Simulation summary

r2SCAN predicts that CuIn [R-3m] (at 15 GPa) has an electronic density of states near the Fermi level (within about 0.2 eV) of 0.321 states/eV per atom and an average Fermi velocity of 12.11 10⁵ m/s.

PBEsol predicts that stannite Cu2CdGeSe4 [I-42m] (-3.6% biaxial strain in the (001) plane, other dimensions held) (remark: doubtful) has a mean in-plane stress σ∥ (positive = tensile) of -6.194 GPa.

r2SCAN gives rhombohedral MgZnSiGeO6 [R3, no. 146] (+3% biaxial strain in (0001), no Poisson relaxation) (remark: doubtful) a hole conductivity effective mass (directional harmonic mean) of 3.390 m0.

r2SCAN gives LiIn [Pm-3m] a heat of formation of -0.35 eV atom⁻¹.

r2SCAN predicts that Zn2SSe [P-4m2] (+1.5% biaxial strain in the (001) plane) has an atomic volume of 21.3 Å³ per atom.

As measured, SnO2 (P42/mnm) has a C33 of 449.6 GPa (cassiterite (rutile structure), 298 K), a C44 of 103 GPa (single crystal, ultrasonic pulse superposition), a Poisson's ratio of 0.29 (298 K), a longitudinal speed of sound of 7.02 km/s (rutile), a transverse speed of sound of 3.809 km/s (single crystal, Voigt-Reuss-Hill average of ultrasonic elastic constants) and a Debye temperature of 570 K. PBE gives rutile SnO2 [P42/mnm] a second-order elastic constant C33 of 374.2 GPa, a second-order elastic constant C44 of 84.38 GPa, an isotropic Poisson ratio (VRH) of 0.289, a polycrystalline longitudinal elastic wave velocity vl of 6.545 km s⁻¹, an aggregate shear-wave velocity VS of 3.565 km s⁻¹ and an elastic Debye temperature θD of 508.6 K.

SevenNet-0 (machine-learned potential) predicts that tetragonal K3TaNb2O9 [P4/mmm, no. 123] has a heat of formation of -2.55 eV atom⁻¹.

LDA predicts that FeIrPt2 [Fm-3m] (remark: doubtful: it includes the strain energy of another functional's geometry) has a heat of formation of 0.32 eV atom⁻¹.